When FeB-type TiSi [Pnma] (+2% uniaxial strain along [010]) is calculated with PET-OMat-S (machine-learned potential), the V/N is 15.1 A^3/atom.

We ran PET-OMat-S (machine-learned potential) on CsCl-type CoSi [Pm3̄m, no. 221] and found that its V/N is 10.8 A^3/atom.

When ZrSe₂ [P4₂/nmc, no. 137] is calculated with PBE+D3(BJ), the V/N is 23.4 A^3/atom.

When WMoO6 [P4cc] (-0.5% biaxial strain in the (001) plane) is calculated with GGA-PBEsol, the V/N is 13.3 A^3/atom.

When TaFeB₃ [Cmcm, no. 63] is calculated with GGA-PBE, the V/N is 8.8 A^3/atom.

When Hf₂TiVN₄ [Cmmm, no. 65] (biaxially strained by +1% in the (001) plane) is calculated with GGA-PBEsol, the V/N is 10.5 A^3/atom.

When ZrTi₇N₈ [C2/m, no. 12] (biaxially strained by +1% in the (001) plane) is calculated with GFN1-xTB (tight binding), the V/N is 9.3 A^3/atom.

When PbCdSe₂O₆ [Pm, no. 6] is calculated with GGA-PBEsol, the V/N is 14.5 A^3/atom.

When Al₃PAsSb [Imm2, no. 44] is calculated with r²SCAN, the V/N is 24.1 A^3/atom.

We ran RPBE on Cu3Au-type NbIr₃ and found that its V/N is 15.2 A^3/atom. Experiment gives it a volume of 14.72 Å³/atom (diffraction).

We ran optB88-vdW on A15 Ta and found that its V/N is 18.6 A^3/atom. As measured, Ta (P-421m) has a volume of 18.44 Å³/atom (295 K, diffraction).

When Zn₃CdTe₄ [P6₃mc, no. 186] is calculated with r²SCAN, the V/N is 30.2 A^3/atom.

When β-HGaO₂ is calculated with MACE-MPA-0 (machine-learned potential), the V/N is 8.2 A^3/atom. Experiment gives HGaO2 (Pnma) a volume of 8.21 Å³/atom (303 K, diffraction).

When Si2GeSn [R3m] (-0.5% uniaxial strain along [11-20]) is calculated with DFT-LDA, the V/N is 23.4 A^3/atom.

We ran GGA-PBEsol on TaNbO5 [Pmm2] and found that its V/N is 13.8 A^3/atom.

When AlBN₂ [P6̄m2, no. 187] (under 4 GPa) is calculated with PET-MAD-S 1.6+D3(BJ) (machine-learned potential), the V/N is 11.3 A^3/atom.

We ran AM05 on wurtzite CdS [P63mc] and found that its V/N is 25.3 A^3/atom. In experiments on it, the volume is 25.12 Å³/atom (diffraction).

We ran vdW-DF-cx on Pb₄Sb₂S₅Te₂ [R3̄m, no. 166] (under uniaxial strain of -2.4% in the [11̄00] direction) and found that its V/N is 27.6 A^3/atom.

When TaNbN2 [I41/amd] is calculated with GGA-PBEsol, the V/N is 10.5 A^3/atom.

We ran GGA-PBE on Ge₇Si₃ [R3m, no. 160] (biaxially strained by -0.8% in the (101̄0) plane) and found that its V/N is 22.5 A^3/atom.

We ran SevenNet-0+D3(BJ) (machine-learned potential) on Sr2ScTaO6 [C2/m] and found that its V/N is 13.2 A^3/atom.

We ran PET-OMAD-S (machine-learned potential) on Pt₃Sn₇ [Im3̄m, no. 229] and found that its V/N is 22.0 A^3/atom.

When HfZr₂CN₂ [P3m1, no. 156] (under 8 GPa) is calculated with MACE-MPA-0 (machine-learned potential), the V/N is 11.9 A^3/atom.

We ran GGA-PBE on hcp Co [P63/mmc] and found that its V/N is 10.8 A^3/atom. In experiments on it, the volume is 11.08 Å³/atom (diffraction).

When quartz (SiO₂) [P3₂21, no. 154] (biaxially strained by -0.8% in the (0001) plane) is calculated with PET-OMat-S (machine-learned potential), the V/N is 13.1 A^3/atom. In the lab, unstrained SiO2 (P3121) shows a volume of 12.56 Å³/atom (diffraction).

We ran GGA-PBE on β-ZrSi [Cmcm] (-1.5% biaxial strain in the (010) plane) and found that its V/N is 17.3 A^3/atom. Experimentally, unstrained ZrSi (Cmcm) has a volume of 17.49 Å³/atom (diffraction).

We ran DFT-LDA on CdZnSSe [P3m1, no. 156] and found that its V/N is 22.5 A^3/atom.

We ran PET-MAD-S 1.6 (machine-learned potential) on YSc₂InN₄ [I4/mmm, no. 139] and found that its V/N is 12.6 A^3/atom.

We ran GGA-PBEsol on BeLa₂As₂Te [P6̄m2, no. 187] and found that its V/N is 32.8 A^3/atom.

We ran PET-OMat-S (machine-learned potential) on MnFeNi₂P₂ [Pmn2₁, no. 31] (biaxially strained by -1% in the (001) plane) and found that its V/N is 11.0 A^3/atom.

We ran PET-OMat-S (machine-learned potential) on Ge3N2 [R3m] and found that its V/N is 14.2 A^3/atom.

When Ca₂TlTaO₆ [P4/mmm, no. 123] is calculated with GGA-PBE, the V/N is 14.4 A^3/atom.